Within PET-MAD-S 1.6 (machine-learned potential), KBrCl2 (space group R-3m) is found to have a volume per atom of 28.9 Å³ per atom.
Within SCAN, tetragonal Ti6AlSn (space group P4/mmm, No. 123) is found to have an electronic density of states near the Fermi level (within about 0.2 eV) of 1.070 states/eV per atom.
tetragonal ordered BeSe0.5Te0.5 (space group I-42d, No. 122) (+0.75% biaxial strain parallel to (100)) was studied in DFT-r2SCAN, where its length of lattice vector c equals 10.89 angstrom, its crystal density equals 4.666 g/cm³, its mean nearest-neighbour (NN) spacing equals 2.309 angstrom, its shortest Te nearest-neighbour distance equals 2.439 angstrom, its longest Te bond length in the first coordination shell equals 2.441 angstrom and its ε_zz (z normal to the (100) plane) equals -0.580 %.
trigonal ordered CsLaS0.5Se1.5 (space group P3m1, No. 156) (-0.75% biaxial strain parallel to (0001)) was studied in DFT-PBEsol, where its energy relative to the unstrained structure equals 0.836 meV atom⁻¹ and its avg. in-plane stress (+ = tension) equals -0.530 GPa.
Within DFT-r2SCAN, SC16 GaAs (+1.5% biaxial strain parallel to (111)) is found to have a volume per atom of 21.6 Å³ per atom. Experiment gives unstrained GaAs (F-43m) a volume of 22.59 Å³/atom (diffraction).
monoclinic CsCdAs (space group C2/m, No. 12) was studied in DFT-r2SCAN, where its lowest zone-center optical phonon frequency (negative if imaginary) equals 25.94 cm⁻¹.
Hf2PdH2 (space group I4/mmm) was studied in DFT-HSE06, where its theoretical E_g equals 0.00 eV.
monoclinic ordered Ta0.75Nb0.25AsS (space group Pm, No. 6) was studied in DFT-r2SCAN, where its lowest zone-center optical phonon frequency (negative if imaginary) equals 60.61 cm⁻¹.
Within DFT-r2SCAN, NaAgHgGeSSe3 (space group P1) (-1% biaxial strain in the (010) plane) is found to have a volume per atom of 26.3 Å³ per atom.
Ag3SbSe3 (space group R3c) (on the lattice of Ag3SbS3) was studied in DFT-PBEsol, where its theoretical E_g equals 0.00 eV.
Within DFT-HSE06, tetragonal BaMoO4 (space group I4_1/amd, No. 141) is found to have a theoretical direct band gap of 5.473 eV. Measurements on BaMoO4 (scheelite, I41/a) find an optical gap of 4.47 eV (powder, ball-milled 30 min at 850 rpm, crystallite size 27 nm, UV-Vis absorption).
trigonal Ni2In3 (space group P-3m1, No. 164) was studied in DFT (LDA), where its volume per atom equals 16.9 Å³ per atom. In experiments on it, the volume is 17.65 Å³/atom (diffraction).
Within DFT-PBEsol, orthorhombic MoIr2 (space group Cmcm, No. 63) is found to have a formation energy from the elements of -0.32 eV atom⁻¹.
BaIn2 (space group P63/mmc) was studied in r²SCAN+SOC, where its volume per atom equals 33.1 Å³ per atom.
Within DFT-r2SCAN, orthorhombic Ga5N4Sb (space group Imm2, No. 44) is found to have a formation energy from the elements of -0.29 eV atom⁻¹.
Within DFT (LDA), cubic K3OI (space group Pm-3m, No. 221) is found to have a theoretical E_g of 0.95 eV.
trigonal HfSSe (space group P3m1, No. 156) was studied in rVV10, where its lowest zone-center optical phonon frequency (negative if imaginary) equals 14.86 cm⁻¹.
CdIn2SiAs4 (space group I-42m) was studied in optB88-vdW (remark: doubtful: the gap is so narrow that the bands may be crossed or inverted), where its theoretical E_g equals 0.03 eV.
Within PET-OMAD-S (machine-learned potential), KNa2Au3As2 (space group R-3m) is found to have a polycrystalline shear modulus in the Voigt-Reuss-Hill approximation of 12.91 GPa, a Young's modulus E in the Hill approximation of 34.27 GPa, a single-crystal elastic constant C11 of 50.67 GPa, a single-crystal elastic constant C12 of 25.63 GPa, a single-crystal elastic constant C13 of 22.49 GPa and a single-crystal elastic constant C33 of 54.82 GPa.
Within DFT-r2SCAN, cubic MgHfIrZn (space group F-43m, No. 216) (with the lattice vectors of MgTiIrZn) is found to have an e-ph coupling constant of 0.476 and a mean free path l_e of conduction electrons at 300 K of 4.606 nm.
CaGa2P2O7 (space group R32) was studied in DFT-HSE06 (remark: without LO-TO splitting), where its highest phonon wavenumber at q = 0 (without LO–TO splitting) equals 1019 cm⁻¹.
Within DFT-PBEsol, tetragonal SiP (space group I4mm, No. 107) (with the lattice vectors of GeP) is found to have an electronic density of states near the Fermi level (within about 0.2 eV) of 0.207 states/eV per atom, an avg. Fermi velocity v_F of 14.23 10⁵ m/s, a direction-averaged ω_p of 7.836 eV, a free-carrier plasma energy in the ab plane of 9.332 eV, an unscreened plasma frequency along c of 3.169 eV and an orientation-averaged ρλ product of 11.27 10⁻¹⁶ Ω m².
cubic ZrPtCoAl (space group F-43m, No. 216) was studied in HISS (remark: not the ground state), where its net magnetization equals 0.50 μ_B/atom.
Within DFT-PBEsol, Sc2InBN4 (space group R3m) is found to have a formation energy from the elements of -0.58 eV atom⁻¹.
Within rVV10, monoclinic ordered Zr0.5Ti0.5SeTe (space group P2/m, No. 10) is found to have an electronic density of states near the Fermi level (within about 0.2 eV) of 0.316 states/eV per atom, a polycrystalline shear modulus in the Voigt-Reuss-Hill approximation of 19.69 GPa, a Young's modulus E in the Hill approximation of 49.21 GPa and a Hill-averaged Poisson ratio of 0.250.
Within OFR2, tetragonal Ta2NbIn (space group P4/mmm, No. 123) is found to have a volume per atom of 18.5 Å³ per atom.
Within DFT (LDA), orthorhombic ZnSiAsP (space group I2_12_12_1, No. 24) is found to have a volume per atom of 19.5 Å³ per atom.
tetragonal LaNiSiN (space group P4/nmm, No. 129) was studied in DFT-r2SCAN, where its electronic density of states near the Fermi level (within about 0.2 eV) equals 0.457 states/eV per atom, its polycrystalline shear modulus in the Voigt-Reuss-Hill approximation equals 72.53 GPa, its Young's modulus E in the Hill approximation equals 187.1 GPa, its single-crystal elastic constant C11 equals 217.5 GPa, its single-crystal elastic constant C12 equals 99.72 GPa and its single-crystal elastic constant C13 equals 107.7 GPa.
Within BEEF-vdW, triclinic GaBr2I (space group P-1, No. 2) (at a pressure of 6 GPa) is found to have a lowest zone-center optical phonon frequency (negative if imaginary) of 44.29 cm⁻¹.
Pb2ZrTiO6 (space group Cm) was studied in DFT-PBEsol, where its volume per atom equals 13.6 Å³ per atom.
trigonal CsPbTlCl6 (space group P312, No. 149) (+2% biaxial strain parallel to (11-20)) was studied in DFT-r2SCAN (remark: without LO-TO splitting), where its highest phonon wavenumber at q = 0 (without LO–TO splitting) equals 238 cm⁻¹.
tetragonal Ti2IrAg (space group P4/mmm, No. 123) (with the lattice vectors of Sc2IrAg) was studied in r²SCAN+D3(BJ)+SOC, where its electronic density of states near the Fermi level (within about 0.2 eV) equals 0.965 states/eV per atom and its avg. Fermi velocity v_F equals 2.328 10⁵ m/s.